DFT results

| Compound | Symmetry | System | Theory | Atomic volume [Å³ per atom] | expt. |
|---|---|---|---|---|---|
| Zr2Au2Rb2PN3 | Fmm2, #42 | - | PBEsol | 24.9 | - |
| SnSiGe2 | Fmm2 | +2% biaxial strain in the (001) plane | GFN1-xTB (tight binding) | 26.9 | - |
| HgAg5SbO6 | P-31c, #163 | -3.6% isotropic strain within the (11-20) plane | PBE | 14.7 | - |
| AgNaH2O2 | P21212, #18 | - | PBEsol | 10.7 | - |
| AlInO3 | R3m, #160 | - | SevenNet-0 (machine-learned potential) | 11.3 | - |
| BaPO3 | P21/c, #14 | ε_[100] = +1.5%, uniaxial | PET-OMAD-S (machine-learned potential) | 17.6 | - |
| NaCl-type gallium mononitride | - | - | PBE | 9.8 | GaN (P63mc): volume 11.52 Å³/atom (diffraction) |
| W2Ta5C7 | R-3m, #166 | ε_[1-100] = +1%, uniaxial | r2SCAN | 10.9 | - |
| SrC2N2Se2 | C2/c | -3.6% uniaxial strain along [001] | PBEsol | 19.7 | - |
| potassium tetrafluoropalladate(II) | I4/mmm, #139 | - | PET-OMat-S (machine-learned potential) | 17.8 | - |
| Cu3Co | Pmmm, #47 | +2% isotropic strain within the (001) plane | MEAM (force field) | 12.1 | - |
| K6OBr4 | R-3c, #167 | - | PBEsol | 31.9 | - |